Calculated properties

formula  symmetry  case  experiment  method  remark  result
brookite (titanium(IV) oxide)  -  (010)-oriented surface, 13.9 Å film  TiO2 (rutile, P42/mnm): electron affinity 4 eV  hybrid DFT (HSE06)  -  E$_{vac}$ − E$_{CBM}$ 5.04 eV
InAl$_{3}$N$_{3}$As  P3m1  neutral As$_{N}$ (next to 1 Al), under +3% of biaxial strain in the (0001) plane (on the ordered crystal's own axes), 32-atom cell  -  DFT (PBEsol)  -  density of electronic states g(E) within roughly 0.4 eV on either side of the Fermi level 0.110 states/eV per atom
ordered K$_{0.5}$Na$_{0.5}$  Pm$\bar{3}$m  -  -  PET-OMAD-S (machine-learned potential)  -  ΔH$_{mix}$ from the Im$\bar{3}$m end members K and Na 21.21 meV/atom
NaLiTa$_{2}$O$_{6}$  R3  -  -  SevenNet-0 (machine-learned potential)  -  ΔE$_{f}$ -2.68 eV/atom
beta-gallium monosulfide  -  -  -  DFT (LDA)  -  m$_{h}$* (harmonic average over directions) 0.360 m₀
ordered PdSi$_{0.75}$Ge$_{0.25}$  R3  -  -  PW91  doubtful: it includes the strain energy of another functional's geometry  ΔE$_{f}$ -0.33 eV/atom
BaZnOS (barium zinc oxysulfide)  Cmcm  Sr$_{Ba}$, 1 in 8  undoped BaZnOS (Cmcm): band gap 3.9 eV (powder, diffuse reflectance)  HSE06@PBE  -  calculated largest spacing between adjacent energy levels near the Fermi level 3.541 eV; calculated HOMO-LUMO gap 3.541 eV
cubic gallium(III) antimonide  -  (110)-oriented surface, 13.0 Å film  -  DFT (r2SCAN)  doubtful: it includes the strain energy of another functional's geometry  surface energy σ 0.57 J/m^2
PdNiSi$_{2}$  Pmc2$_{1}$  (010)-oriented surface, 17.8 Å film  -  DFT (LDA)  doubtful: it includes the strain energy of another functional's geometry  surface energy σ 2.19 J/m^2
ScAl3N4  P-43m  -  -  DFT (PBEsol)  -  Γ-point frequency of the computational cell's topmost phonon branch 708.2 1/cm; mixing energy relative to AlN and ScN in the F$\bar{4}$3m structure 79.40 meV/atom
ordered MoS$_{1.25}$Se$_{0.75}$  P3m1  Fe$_{Mo}$ (site 3 of 4), 25% Fe  -  vdW-DF-cx  doubtful: the moment doesn't fit the electron count, so bands are partly filled on this k-mesh  total magnetic moment per cell 1.353 Bohr magnetons; maximum local spin moment 1.397 Bohr magnetons
CaMgFeH$_{6}$  F$\bar{4}$3m  Al$_{Fe}$, 1 in 4  -  PW91  doubtful  total magnetic moment per cell 0.407 Bohr magnetons; maximum local spin moment 0.094 Bohr magnetons
geikielite (MgTiO3)  R-3  (0001) surface, 18.5 Å film  -  DFT (r2SCAN)  -  surface energy σ 1.21 J/m^2
ordered Ge$_{0.5}$Si$_{0.5}$O$_{2}$  Cmmm  (100)-oriented surface, 12.1 Å film  -  HSE06@PBE  -  E$_{vac}$ − E$_{CBM}$ 4.71 eV
Zr2CN  R-3m  -  -  DFT (PBEsol)  -  a-axis lattice constant 3.262 Å; length of lattice vector c 15.98 Å
HfTi$_{2}$N$_{3}$  I4/mmm  -  -  DFT (PBEsol)  -  a-axis lattice constant 3.058 Å; length of lattice vector c 12.99 Å; density 8.649 g/cm³; mean nearest-neighbour distance 2.089 Å; minimum distance between any two atoms 2.052 Å
Sn3Bi2  P-3m1  (0001) surface, 21.0 Å film  -  DFT (PBE)  doubtful: the k-mesh, or the interpolation on it, may be too coarse  density of electronic states g(E) within roughly 0.2 eV on either side of the Fermi level 0.491 states/eV per atom
CoAg  R$\bar{3}$m  (11$\bar{2}$0)-oriented surface, 8.1 Å film  -  DFT (PBE)  -  density of electronic states g(E) within roughly 0.2 eV on either side of the Fermi level 1.114 states/eV per atom; DOS spin polarization near E$_{F}$ -66.45 %; maximum local spin moment 1.869 Bohr magnetons
PtNiSi  I-4m2  (100) surface, 9.7 Å film  -  DFT (PBEsol)  -  density of electronic states g(E) within roughly 0.2 eV on either side of the Fermi level 0.427 states/eV per atom
Ta$_{2}$O$_{5}$ (ditantalum pentoxide)  Cmmm  neutral v$_{Ta}$, 28-atom cell, Ta-rich  -  vdW-DF-cx  doubtful: it includes the strain energy of another functional's geometry  energy of formation 13.37 eV
Fe$_{3}$CoPt$_{5}$Ni$_{3}$  P2/m  -  -  DFT (PBE)  -  ΔE$_{f}$ -0.19 eV/atom
Ga$_{2}$AlSbAs$_{2}$  P3m1  -  -  SevenNet-0 (machine-learned potential)  -  mean atomic volume 25.9 Å³/atom
TiMo$_{3}$CN$_{3}$  P3m1  -  -  revTPSS  -  density of electronic states g(E) within roughly 0.4 eV on either side of the Fermi level 0.491 states/eV per atom
YAlO$_{3}$ (yttrium monoaluminate)  R$\bar{3}$c  (11$\bar{2}$0)-oriented surface, 7.9 Å film  -  DFT (PBEsol)  -  valence band maximum below the vacuum level 6.50 eV